Formula & Symmetry & expt. & Functional & Mean atomic volume [Å³ per atom] \\
\hline
Y2PdGa2 & P4/mbm, tetragonal & - & DFT-r2SCAN & 21.0 \\
TaFeNiPt & Pmmm, orthorhombic & - & DFT-r2SCAN & 13.6 \\
Li2ScBr5 & Cm, monoclinic & - & r²SCAN+rVV10 & 32.9 \\
Cs3Mg2CdF9 & P-3m1, trigonal & - & DFT-r2SCAN & 15.6 \\
InHf4Te8 & R-3m, rhombohedral & - & r²SCAN+rVV10 & 32.9 \\
AmO2F2 & R-3m, rhombohedral & - & r²SCAN+rVV10 & 14.8 \\
V4CAs2 & Pbam, orthorhombic & - & DFT-r2SCAN & 13.1 \\
HfPd3 & Pm-3m & HfPd3 (P63/mmc): volume 15.57 Å³/atom (diffraction) & DFT-r2SCAN & 15.8 \\
La9YIn2 & P4/mmm, tetragonal & - & DFT-r2SCAN & 34.3 \\
Ni2Rh2Zn & C2/m, monoclinic & - & DFT-r2SCAN & 12.5 \\
Sc6SnGe2S3 & C2/m, monoclinic & - & DFT-r2SCAN & 20.1 \\
Cs2CuAuBr2Cl4 & I4/mmm, tetragonal & - & r²SCAN+rVV10 & 28.5 \\
Rb2PoI6 & I4/m, tetragonal & - & r²SCAN+rVV10 & 43.7 \\
Zn4Ga7Al & P-3m1, trigonal & - & DFT-r2SCAN & 16.8 \\
Tl2HgZn2I6 & P-1, triclinic & - & r²SCAN+rVV10 & 37.4 \\
CsKTiSeS2 & C2/m, monoclinic & - & r²SCAN+rVV10 & 32.3 \\
NbRu6Al5 & Immm, orthorhombic & - & DFT-r2SCAN & 13.7 \\
V9Fe3Ga4 & Pm, monoclinic & - & DFT-r2SCAN & 13.0 \\
CaCu3In2 & Cmcm, orthorhombic & - & DFT-r2SCAN & 19.3 \\
SrPb2CrF8 & P-1, triclinic & - & r²SCAN+U & 16.2 \\
BaSn3S6 & P21/m & - & r²SCAN+rVV10 & 24.5 \\
ScRuCuZn & Pmmm, orthorhombic & - & DFT-r2SCAN & 14.4 \\
HfZr3Nb & P-1, triclinic & - & DFT-r2SCAN & 22.0 \\
CrBr2Cl & C2/m, monoclinic & - & r²SCAN+U+rVV10 & 25.5 \\
Ni5Pt4 & I4/mmm, tetragonal & - & DFT-r2SCAN & 12.9 \\
RbV3F9 & P6/mmm, hexagonal & - & r²SCAN+U & 14.7 \\
CaFe4(PO4)4 & P-1 & - & r²SCAN+U & 13.6 \\
K2TeI6 & P2_1/c, monoclinic & - & r²SCAN+rVV10 & 41.1 \\
ScZr3Ir2 & Pmc21 & - & DFT-r2SCAN & 20.4 \\
Hf4PdN2 & Cmcm & - & DFT-r2SCAN & 15.1 \\
C6H2Cl4 & P2_1/c, monoclinic & volume 16.13 Å³/atom (295 K, diffraction) & r²SCAN+rVV10 & 15.1 \\
Sc5Zr5As6 & Amm2, orthorhombic & - & DFT-r2SCAN & 19.5 \\